With r2SCAN, we obtain for monoclinic FeGa7(BAs4O16)(AsO4)5 (C2, No. 5) (remark: the magnetic order is undecided) a largest site-resolved magnetic moment of 3.72 Bohr magnetons, a saturation magnetisation μ_0M_s of 0.08 T and a lowest energy among non-FM spin configurations, referenced to FM of 0.0 meV per magnetic atom.
With r2SCAN, we obtain for tetragonal CuNbO4 (I4_1md, No. 109) a largest site-resolved magnetic moment of 0.96 Bohr magnetons, a saturation magnetisation μ_0M_s of 0.00 T and a lowest energy among non-FM spin configurations, referenced to FM of -63 meV per magnetic atom.
Calculations on tetragonal Ni2PtGa (P4/mmm, No. 123) with PBEsol yield a largest site-resolved magnetic moment of 0.29 Bohr magnetons, a saturation magnetisation μ_0M_s of 0.14 T, a magnitude of the spin polarisation of the Fermi-level density of states of 38 % and a lowest energy among non-FM spin configurations, referenced to FM of 6 meV per magnetic atom.
Calculations on orthorhombic TiNbFe2CoSi (Cmc2_1, No. 36) with r2SCAN yield a largest site-resolved magnetic moment of 2.31 Bohr magnetons, a saturation magnetisation μ_0M_s of 0.00 T, a magnitude of the spin polarisation of the Fermi-level density of states of 0.00 % and a lowest energy among non-FM spin configurations, referenced to FM of -33 meV per magnetic atom.
Calculations on tetragonal CaReO4 (I4_1/amd, No. 141) with r2SCAN yield a largest site-resolved magnetic moment of 0.33 Bohr magnetons, a saturation magnetisation μ_0M_s of 0.00 T and a lowest energy among non-FM spin configurations, referenced to FM of -15 meV per magnetic atom.
Calculations on tetragonal Y2ScTiGe2 (P4_2/mmc, No. 131) with r2SCAN yield a largest site-resolved magnetic moment of 1.29 Bohr magnetons, a saturation magnetisation μ_0M_s of 0.26 T, a magnitude of the spin polarisation of the Fermi-level density of states of 61 % and a lowest energy among non-FM spin configurations, referenced to FM of 70 meV per magnetic atom.
Calculations on monoclinic Mn3(PO4)2 (P2_1/c, No. 14) with r²SCAN+U yield a largest site-resolved magnetic moment of 4.29 Bohr magnetons, a saturation magnetisation μ_0M_s of 0.00 T and a lowest energy among non-FM spin configurations, referenced to FM of -16 meV per magnetic atom.
With r2SCAN, we obtain for tetragonal NaMn5Ir4As (P4/nmm, No. 129) (remark: the magnetic order is undecided) a largest site-resolved magnetic moment of 3.95 Bohr magnetons, a saturation magnetisation μ_0M_s of 0.05 T, a magnitude of the spin polarisation of the Fermi-level density of states of 31 % and a lowest energy among non-FM spin configurations, referenced to FM of -291 meV per magnetic atom.
With r²SCAN+U, we obtain for orthorhombic ScIrMo4O12 (Cmm2, No. 35) (remark: the magnetic order is undecided) a largest site-resolved magnetic moment of 1.19 Bohr magnetons, a saturation magnetisation μ_0M_s of 0.34 T, a magnitude of the spin polarisation of the Fermi-level density of states of 100 % and a lowest energy among non-FM spin configurations, referenced to FM of 2.6 meV per magnetic atom.
With r2SCAN, we obtain for orthorhombic VO2 (Pbca, No. 61) a largest site-resolved magnetic moment of 0.81 Bohr magnetons, a saturation magnetisation μ_0M_s of 0.38 T and a lowest energy among non-FM spin configurations, referenced to FM of 24.7 meV per magnetic atom.
Calculations on monoclinic CaV2O4 (P2_1/c, No. 14) with r²SCAN+U yield a largest site-resolved magnetic moment of 1.50 Bohr magnetons, a saturation magnetisation μ_0M_s of 0.00 T and a lowest energy among non-FM spin configurations, referenced to FM of -25 meV per magnetic atom. In experiments on it, the ordered moment is 1.06 μB (antiferromagnetic low-temperature phase, for V, neutron powder diffraction).
Calculations on trigonal Rb2Ni9In2Sn5 (P-3m1, No. 164) with r²SCAN+rVV10 (remark: the magnetic order is undecided) yield a largest site-resolved magnetic moment of 0.15 Bohr magnetons, a saturation magnetisation μ_0M_s of 0.02 T, a magnitude of the spin polarisation of the Fermi-level density of states of 36 % and a lowest energy among non-FM spin configurations, referenced to FM of 1 meV per magnetic atom.
With r2SCAN, we obtain for V3O7 (Pmmn) a largest site-resolved magnetic moment of 0.56 Bohr magnetons, a saturation magnetisation μ_0M_s of 0.00 T and a lowest energy among non-FM spin configurations, referenced to FM of -4 meV per magnetic atom.
With r2SCAN, we obtain for rhombohedral Ti3Co4Be7Si (R-3m, No. 166) a largest site-resolved magnetic moment of 1.31 Bohr magnetons, a saturation magnetisation μ_0M_s of 0.14 T and a magnitude of the spin polarisation of the Fermi-level density of states of 25 %.
With r²SCAN+rVV10, we obtain for Tl4Y7UCl28 (P1) (remark: the magnetic order is undecided) a largest site-resolved magnetic moment of 2.68 Bohr magnetons, a saturation magnetisation μ_0M_s of 0.03 T and a lowest energy among non-FM spin configurations, referenced to FM of 0.0 meV per magnetic atom.
With r2SCAN, we obtain for V7S13 (P-3) (remark: the magnetic order is undecided) a largest site-resolved magnetic moment of 1.80 Bohr magnetons, a saturation magnetisation μ_0M_s of 0.29 T, a magnitude of the spin polarisation of the Fermi-level density of states of 100 % and a lowest energy among non-FM spin configurations, referenced to FM of 5 meV per magnetic atom.
Calculations on Sr7Cu24PtO32 (Cmm2) with r²SCAN+U yield a largest site-resolved magnetic moment of 0.64 Bohr magnetons and a saturation magnetisation μ_0M_s of 0.00 T.
Calculations on triclinic Ag8Ru8O27 (P1, No. 1) with r2SCAN yield a largest site-resolved magnetic moment of 1.06 Bohr magnetons, a saturation magnetisation μ_0M_s of 0.03 T and a magnitude of the spin polarisation of the Fermi-level density of states of 1 %.
Calculations on NdRuO3 (Pnma) with r2SCAN (remark: 4f moments left out) yield a largest site-resolved magnetic moment of 0.57 Bohr magnetons, a saturation magnetisation μ_0M_s of 0.00 T and a lowest energy among non-FM spin configurations, referenced to FM of -7 meV per magnetic atom.
With r2SCAN, we obtain for PtTi4Te8 (P-3m1) a largest site-resolved magnetic moment of 0.57 Bohr magnetons, a saturation magnetisation μ_0M_s of 0.00 T, a magnitude of the spin polarisation of the Fermi-level density of states of 0.00 % and a lowest energy among non-FM spin configurations, referenced to FM of -9 meV per magnetic atom.
Calculations on Mn10RhPd33I2 (Amm2) with r2SCAN (remark: the magnetic order is undecided) yield a largest site-resolved magnetic moment of 4.21 Bohr magnetons, a saturation magnetisation μ_0M_s of 0.01 T, a magnitude of the spin polarisation of the Fermi-level density of states of 1 % and a lowest energy among non-FM spin configurations, referenced to FM of -38 meV per magnetic atom.
With r2SCAN, we obtain for tetragonal Fe8Co8Ga5Te4 (P4/mmm, No. 123) (remark: the magnetic order is undecided) a largest site-resolved magnetic moment of 2.96 Bohr magnetons, a saturation magnetisation μ_0M_s of 0.00 T, a magnitude of the spin polarisation of the Fermi-level density of states of 0.00 % and a lowest energy among non-FM spin configurations, referenced to FM of -2 meV per magnetic atom.
Calculations on orthorhombic Ca2Ni2O5 (Pbam, No. 55) with r2SCAN yield a largest site-resolved magnetic moment of 0.79 Bohr magnetons, a saturation magnetisation μ_0M_s of 0.00 T, a magnitude of the spin polarisation of the Fermi-level density of states of 0.00 % and a lowest energy among non-FM spin configurations, referenced to FM of -9 meV per magnetic atom.
Calculations on ZnMn2N3 (R3m) with r2SCAN (remark: the magnetic order is undecided) yield a largest site-resolved magnetic moment of 3.10 Bohr magnetons, a saturation magnetisation μ_0M_s of 0.00 T and a magnitude of the spin polarisation of the Fermi-level density of states of 0.00 %.
With r2SCAN, we obtain for Ba7GdAlZrTi6O24 (R3m) (remark: the magnetic order is undecided) a largest site-resolved magnetic moment of 6.88 Bohr magnetons, a saturation magnetisation μ_0M_s of 0.16 T and a lowest energy among non-FM spin configurations, referenced to FM of 0.0 meV per magnetic atom.
Calculations on monoclinic Sr11EuBi12Cu12S36 (Pm, No. 6) with r²SCANh (remark: the magnetic order is undecided) yield a largest site-resolved magnetic moment of 6.89 Bohr magnetons and a saturation magnetisation μ_0M_s of 0.05 T.
With r2SCAN, we obtain for tetragonal Sc3PdCu (P4/nmm, No. 129) a largest site-resolved magnetic moment of 0.35 Bohr magnetons, a saturation magnetisation μ_0M_s of 0.03 T and a magnitude of the spin polarisation of the Fermi-level density of states of 1 %.
Calculations on triclinic Na7Pr16MnRu7SiO48 (P-1, No. 2) with r²SCAN+U (remark: 4f moments left out; the magnetic order is undecided) yield a largest site-resolved magnetic moment of 3.25 Bohr magnetons, a saturation magnetisation μ_0M_s of 0.02 T and a lowest energy among non-FM spin configurations, referenced to FM of -5 meV per magnetic atom.
Calculations on Co2NiSb3 (P63/mcm) with r2SCAN (remark: the magnetic order is undecided) yield a largest site-resolved magnetic moment of 0.32 Bohr magnetons, a saturation magnetisation μ_0M_s of 0.00 T, a magnitude of the spin polarisation of the Fermi-level density of states of 0.00 % and a lowest energy among non-FM spin configurations, referenced to FM of -2 meV per magnetic atom.
Calculations on cubic Tl2Co2O7 (Fd-3m, No. 227) with r2SCAN yield a largest site-resolved magnetic moment of 0.84 Bohr magnetons and a saturation magnetisation μ_0M_s of 0.00 T.
With r2SCAN, we obtain for AgRh2O4 (P2/m) a largest site-resolved magnetic moment of 0.22 Bohr magnetons, a saturation magnetisation μ_0M_s of 0.00 T, a magnitude of the spin polarisation of the Fermi-level density of states of 0.00 % and a lowest energy among non-FM spin configurations, referenced to FM of -9 meV per magnetic atom.
Calculations on triclinic CuHf3V8O24 (P-1, No. 2) with HSE06 yield a largest site-resolved magnetic moment of 0.73 Bohr magnetons, a saturation magnetisation μ_0M_s of 0.00 T and a lowest energy among non-FM spin configurations, referenced to FM of -14 meV per magnetic atom.